Crystal; Symmetry; Theory; Volume [Å³ per atom]; experiment
lanthanum rhodium silicide (La3Rh2Si3); Cmcm, #63; r2SCAN meta-GGA; 22.4; -
Ba3Mg8Ag3; Immm; r2SCAN meta-GGA; 29.3; -
YbRb2P2O7; C2/c, #15; r2SCAN meta-GGA; 15.4; -
GaAl intermetallic; C2/m, #12; r2SCAN meta-GGA; 16.6; -
SrCuIn; C2/m; r2SCAN meta-GGA; 26.0; -
TiCuGa intermetallic; Imma, #74; r2SCAN meta-GGA; 14.2; -
hafnium carbide (Hf8C5); R-3m, #166; r2SCAN meta-GGA; 15.2; -
cesium rubidium scandium fluoride (Cs2RbScF6); Fm-3m, #225; r2SCAN meta-GGA; 20.6; -
Na3B3O7H2; Pnma, #62; r2SCAN meta-GGA; 10.0; volume = 10.16 Å³/atom (diffraction)
CsCl-type TmCd; Pm-3m; r2SCAN meta-GGA; 24.7; volume = 24.21 Å³/atom (diffraction)
La2Pd9Bi intermetallic; P4/mmm, #123; r2SCAN meta-GGA; 18.1; -
lithium titanium iridium silicide (LiTiIrSi); F-43m, #216; r2SCAN meta-GGA; 13.2; -
silver bismuth oxide (Ag5BiO5); C2/m, #12; r2SCAN meta-GGA; 14.6; -
WInSrBaO6; C2/c, #15; r2SCAN+U; 13.8; -
lead bismuth telluride (Pb4Bi2Te7); R-3m, #166; r2SCAN+rVV10; 34.5; -
strontium indium rhodium oxide (Sr2InRhO5); Cmc21, #36; r2SCAN meta-GGA; 13.9; -
lithium rhodium platinum silicide (LiRhPtSi); F-43m, #216; r2SCAN meta-GGA; 12.3; -
FeCo4Ga intermetallic; C2/m, #12; r2SCAN meta-GGA; 11.5; -
Sr2PH; P21/c, #14; r2SCAN meta-GGA; 24.9; -
bismuth copper ruthenium oxide (Bi2CuRuO6); P21/c, #14; r2SCAN+U; 12.6; -
Sc3TiNi8 intermetallic; R3m, #160; r2SCAN meta-GGA; 13.1; -
Ba6Te3SI2; C2/m, #12; r2SCAN+rVV10; 40.5; -
lanthanum gold zinc germanide (La2Au4ZnGe3); P-4m2, #115; r2SCAN meta-GGA; 20.8; -
CuSiF6·4H2O; P21/c, #14; r2SCAN+U+rVV10; 8.4; volume = 8.87 Å³/atom (296 K, diffraction)
silver gold antimonide (Ag2Au2Sb); P4/mbm, #127; r2SCAN meta-GGA; 19.8; -
KTlPu2Br8; P2/m; r2SCAN+U; 39.3; -
Hg2PbTeO6; R-3, #148; r2SCAN meta-GGA; 14.5; -
actinium antimonide (AcSb); Fm-3m, #225; r2SCAN+rVV10; 38.8; -
Mg2Sn intermetallic; Pnma, #62; r2SCAN meta-GGA; 23.8; Mg2Sn (Fm-3m): volume = 25.80 Å³/atom (diffraction)
AgGa3 intermetallic; Pmm2, #25; r2SCAN meta-GGA; 17.9; -
Fe2NiIr intermetallic; Cmmm, #65; r2SCAN meta-GGA; 12.4; -
CoKB4O6F3; P21/c, #14; r2SCAN+U; 10.1; volume = 10.04 Å³/atom (100 K, diffraction)